## GaBP2 (#156), uniaxial ε_[1-100] = +2%, ε_⊥ = 0
M06-SX results
calculated VBM–CBM gap: 1.0 eV

## V4SiC2S (#187)
PBEsol+DMFT results
calculated VBM–CBM gap: 0.0 eV

## yttrium iron gallium carbide YFe2Ga2C (#123)
r²SCAN+rVV10 results
calculated VBM–CBM gap: 0.0 eV

## calcium platinum iron silicide CaPtFeSi2 (#119)
LDA results
calculated VBM–CBM gap: 0.0 eV

## VN2S6 (#146), biaxial ε_∥ = +1.5%, (0001) plane
HSE06+D3(BJ) results
calculated VBM–CBM gap: 0.0 eV

## CsRbK2Cd4As4 (#12), -1.2% [001] uniaxial strain
r2SCAN results
calculated VBM–CBM gap: 0.2 eV

## MgSnZn2Te4 (C2/m)
r²SCAN+SOC results
calculated VBM–CBM gap: 0.0 eV

## Sc2ZrIn (P4/mmm)
HSE06 results
calculated VBM–CBM gap: 0.0 eV

## FeSi-type ruthenium monosilicide (#198)
HSE06 results
calculated VBM–CBM gap: 0.7 eV
measured: band gap = 0.26 eV (electrical transport)

## yttrium scandium aluminum germanide YSc3Al4Ge4 (#8)
HSE06 results
calculated VBM–CBM gap: 0.0 eV

## Sc2Se2Te (#71)
BEEF-vdW results
calculated VBM–CBM gap: 0.8 eV

## stannite Cu2CdSiTe4 (#121), biaxial ε_∥ = +0.5%, (001) plane
B3LYP+SOC results
calculated VBM–CBM gap: 1.1 eV